LiFePO4 (Pnma): theory against experiment

### Curie-Weiss temperature
| source | value | notes |
|---|---|---|
| r²SCAN+U | -56 K | calculated |
| lab | -78 K | give or take 15, a mean over directions, from the magnetic susceptibility, on a single crystal |

### Net moment
| source | value | notes |
|---|---|---|
| WC | 0.571 μB/atom | calculated |
| r²SCAN+U | 0 μB/atom | calculated |
| r²SCAN+rVV10 | 0 μB/atom | calculated |
| LAK | 0.571 μB/atom | calculated |
| rSCAN | 0.571 μB/atom | calculated |
| DFT (LDA) | 0.571 μB/atom | calculated |
| PBE+U | 0 μB/atom | calculated |
| DFT (r2SCAN) | 0 μB/atom | calculated |
| hybrid DFT (HSE06) | 0 μB/atom | calculated |
| lab | 0.6286 μB | saturation moment per atom, orthorhombic olivine, single crystal, in a saturating field, 5 K, pulsed-field magnetization |

### Volume
| source | value | notes |
|---|---|---|
| revPBE | 11.01 Å³/atom | calculated |
| PBE+U | 10.75 Å³/atom | calculated |
| vdW-DF3-opt2 | 10.28 Å³/atom | calculated |
| DFT-PBEsol | 10.19 Å³/atom | calculated |
| r²SCAN+rVV10 | 10.15 Å³/atom | calculated |
| DFT (r2SCAN) | 10.29 Å³/atom | calculated |
| DFT (LDA) | 9.71 Å³/atom | calculated |
| vdW-DF-cx | 10.28 Å³/atom | calculated |
| r²SCAN+D4 | 10.18 Å³/atom | calculated |
| DFT-PBE | 10.62 Å³/atom | calculated |
| PBE0 | 10.39 Å³/atom | calculated |
| HSEsol | 10.09 Å³/atom | calculated |
| MS2 | 10.28 Å³/atom | calculated |
| hybrid DFT (HSE06) | 10.4 Å³/atom | calculated |
| lab | 10.39 Å³/atom | 293 K, diffraction |